{"formula": "Cr8NiCu3Se16", "sg": "#160", "xc": "r²SCAN", "Ni–Se nearest-neighbor distance [Å]": 2.34, "Cu–Se nearest-neighbor distance [Å]": 2.37, "Cr–Se nearest-neighbor distance [Å]": 2.51}
{"formula": "ZnSrO2", "sg": "#122", "xc": "r²SCAN", "average volume per atom [Å³ per atom]": 14.2, "experimental value": "ZnSrO2 (Pnma): volume 13.90 Å³/atom (diffraction)"}
{"formula": "MgZrAuIn", "sg": "Pmmm", "xc": "r²SCAN", "In 5p electron count per atom (filled states)": 2.7, "In 5p-band center vs. E_F (occupied states) [eV]": -2.70}
{"formula": "Ba3In2", "sg": "P43212", "xc": "r²SCAN", "EFG tensor eigenvalue V_zz for In [×10²¹ V/m²]": 4.77, "In quadrupolar asymmetry parameter η_Q": 0.88, "unsigned quadrupole coupling constant (QCC) of In [MHz]": 89.0, "highest ν_NQR(In) [MHz]": 13.9}
{"formula": "Fe2P2O7", "sg": "#2", "xc": "r2SCAN+U", "largest local spin moment inside an integration sphere [Bohr magnetons]": 3.43}
{"formula": "Cs2NiIrO6", "sg": "P-3m1", "xc": "r2SCAN+U", "formation energy relative to the convex hull [meV atom⁻¹]": 66, "crystal density [g/cm^3]": 5.77, "DFT+SOC formation energy [eV per atom]": -1.160}
{"formula": "MoScB3", "sg": "#63", "xc": "r²SCAN", "N(E_F) [per eV per atom]": 0.18}
{"formula": "BaSr5In6", "sg": "Cmmm", "xc": "r²SCAN", "CIE 1976 lightness": 81, "CIELAB a*": 0.00, "color parameter b*": -4, "chroma (C*_ab)": 4}
{"formula": "Au2FeF8", "sg": "#14", "xc": "r2SCAN+U", "Fe-projected spin moment magnitude from a calculation with spin-orbit coupling [Bohr magnetons]": 3.99, "Au-projected spin moment magnitude from a calculation with spin-orbit coupling [Bohr magnetons]": 0.21, "net μ_spin (SOC) [μB per formula unit]": 4.02}
{"formula": "YbCaRb2Sb2", "sg": "#115", "xc": "r2SCAN+rVV10 shifted to the HSE06 gap", "refractive index at 589 nm (E ⊥ c)": 2.67, "refractive index along the c axis at 589 nm": 2.55}
{"formula": "MnSb3P4O16", "sg": "#6", "xc": "r2SCAN+U", "Drude plasma frequency [eV]": 1.13, "v_F,rms [×10⁵ m/s]": 2.01, "resistivity–mean free path product (ρλ) [×10⁻¹⁶ Ω m²]": 85.9, "lowest plasma frequency ω_p [eV]": 0.16, "maximum plasma frequency [eV]": 1.89, "electrical resistivity times electron mean free path (ρ·λ) for transport along the best axis [×10⁻¹⁶ Ω m²]": 31.7}
{"formula": "Mg2SrP2", "sg": "#164", "xc": "r²SCAN", "ratio of bulk modulus to shear modulus": 1.30, "longitudinal wave velocity [km s⁻¹]": 6.45, "transverse sound velocity [km s⁻¹]": 3.97, "mean acoustic wave velocity [km s⁻¹]": 4.38, "Debye characteristic temperature [K]": 458, "minimum lattice thermal conductivity [W m-1 K-1]": 0.98}
{"formula": "NiLaSb", "sg": "#194", "xc": "r²SCAN", "density of states at the Fermi level with spin-orbit coupling [per eV per atom]": 0.34}
{"formula": "Ca2BiNiO6", "sg": "P21/m", "xc": "r2SCAN+U", "unsigned quadrupole coupling constant (QCC) of Bi [MHz]": 220, "highest ν_NQR(Bi) [MHz]": 35.6}
{"formula": "Pt12Mn3Cr", "sg": "#123", "xc": "r²SCAN", "spontaneous magnetization [T]": 0.82, "spin polarisation P(E_F) [%]": 28}
{"formula": "Rh4Mg3As", "sg": "#139", "xc": "r²SCAN", "real dielectric function ε_1(633 nm)": 0.32, "ε_2 at 633 nm": 24}
{"formula": "monoclinic MgB12C2", "xc": "r²SCAN", "elastic shear modulus [GPa]": 205, "elastic modulus [GPa]": 477, "Poisson's ratio": 0.16, "crystal density [g/cm^3]": 2.67, "hydrostatic bulk modulus [GPa]": 236, "universal anisotropy index (5G_V/G_R + K_V/K_R − 6)": 0.31}
{"formula": "Am2C3N6", "sg": "#12", "xc": "HSE06", "calculated smallest direct band-gap energy E_g,dir [eV]": 2.28}
{"formula": "C17H10N4O5", "sg": "#15", "xc": "r2SCAN+rVV10", "effective mass of electrons [m_e]": 4.80}
{"formula": "CuNi4Sc", "sg": "#216", "xc": "r²SCAN", "volume dependence of the magnetic moment, ∂ln m/∂ln V": 17.4, "hydrostatic bulk modulus [GPa]": 160}
{"formula": "In2CaSb2", "sg": "#166", "xc": "r2SCAN+rVV10", "N(E_F) [per eV per atom]": 0.037}
{"formula": "HfSc2YAs4", "sg": "#10", "xc": "r²SCAN", "C46 [GPa]": 20.2}
{"formula": "LiTl2ScBr6", "sg": "P21/c", "xc": "r2SCAN+rVV10", "average volume per atom [Å³ per atom]": 28.8}
{"formula": "TiHf4Sc", "sg": "#5", "xc": "r²SCAN", "real dielectric function ε_1(633 nm)": 5.6, "ε_2 at 633 nm": 24}